We ran DFT (r2SCAN) on B2 AgLa and found that its volume per atom is 27.8 Å3/atom. When AgLa (Pm-3m) is measured, the volume is 26.58 Å³/atom (diffraction).

We ran DFT (LDA) on delafossite AgAlO2 (R-3m) and found that its volume per atom is 10.7 Å3/atom. In experiments on AgAlO2 (P63/mmc), the volume is 11.09 Å³/atom (diffraction).

We ran DFT (r2SCAN) on InGa3P2Sb2 (Cmm2) (ordered P1 structure) and found that its volume per atom is 25.7 Å3/atom.

When HfZr2PtTe8 (P2/m) is calculated with DFT (LDA), the volume per atom is 27.3 Å3/atom.

We ran r²SCAN+rVV10 on Ge8H24N6NiO4 (P-1) and found that its volume per atom is 11.9 Å3/atom.

When TaPtSe4 (P2/m) is calculated with r²SCAN+D3(BJ), the volume per atom is 22.7 Å3/atom.

When antifluorite Li2S is calculated with DFT (r2SCAN), the volume per atom is 15.6 Å3/atom. Measurements on it find a volume of 15.62 Å³/atom (diffraction).

We ran CHGNet 0.3.0 (machine-learned potential) on Zr4SiN5 (R-3m) (2 GPa) and found that its volume per atom is 11.3 Å3/atom.